First-principles data

compound & space group & case & observed & functional & volume per atom [Å³ per atom] \\
\hline
Ir$_2$Ni$_4$In$_2$BC & I4/mmm, no. 139 & - & - & HSE06 & 12.4 \\
Sr$_6$Bi$_3$IBr$_2$ & C2/m, no. 12 & - & - & HISS & 39.2 \\
LaRu$_2$Si$_2$N & I4/mmm, no. 139 & uniaxial strain ε = -1.5% along [110] & - & HSE06 & 15.7 \\
Ca$_2$Au$_3$ & P$\bar{3}$m1, no. 164 & - & - & MS1 & 25.2 \\
NbNi$_2$Cu & I4/mmm, no. 139 & - & - & LDA & 12.0 \\
Mg$_2$PbS$_3$ & P$\bar{3}$m1, no. 164 & under biaxial strain of +2% in the (0001) plane & - & PBEsol & 20.6 \\
TiFeIrZn & F$\bar{4}$3m, no. 216 & - & - & LDA & 12.7 \\
LuSc$_2$AlO$_6$ & R3, no. 146 & - & - & r2SCAN+D3(BJ)-ATM & 11.2 \\
MgLaAgSiGe & C222$_1$, no. 20 & - & - & r2SCAN+SOC & 20.9 \\
cassiterite (tin dioxide) & - & under biaxial strain of -2.4% in the (100) plane & unstrained SnO2 (P42/mnm): volume 11.92 Å³/atom (diffraction) & PET-OMat-S+D3(BJ) (machine-learned potential) & 12.2 \\
WAlO$_4$ & C2/m, no. 12 & under biaxial strain of +0.5% in the (010) plane & unstrained WAlO4 (C2/m): volume 9.78 Å³/atom (diffraction) & r2SCAN & 10.0 \\
YCoAl$_2$ & Cmcm, no. 63 & - & - & PET-OMat-S (machine-learned potential) & 17.7 \\
cubic lithium antimonide & - & - & volume 17.75 Å³/atom (diffraction) & PBEsol+D3 & 16.5 \\
W2S & P4/nmm & - & - & rVV10 & 17.1 \\
Ge2STe & R-3m & - & - & r2SCAN & 23.0 \\
Ti$_3$AlB & Pm$\bar{3}$m, no. 221 & - & - & r2SCAN & 15.4 \\
Hf$_4$NiCu & P4/mmm, no. 123 & - & - & PBEsol & 17.7 \\
CaMg$_7$O$_8$ & P3m1, no. 156 & - & - & r2SCAN & 12.4 \\
NiAs-type niobium monosulfide & - & - & volume 15.42 Å³/atom (diffraction) & optPBE-vdW & 15.9 \\
Rb$_2$MgZn$_2$Se$_4$ & C2/m, no. 12 & - & - & LDA & 24.7 \\
RuWN & Imma & - & - & r2SCAN+SOC & 11.7 \\
Al$_2$BP$_3$ & Imm2, no. 44 & under biaxial strain of +2.25% in the (001) plane & - & LDA & 17.3 \\
hafnium diantimonide & P4/nmm, no. 129 & - & HfSb2 (Pnnm): volume 24.00 Å³/atom (diffraction) & HSE06 & 24.0 \\
Au5Sn & R32 & - & volume 17.88 Å³/atom (diffraction) & LDA & 17.6 \\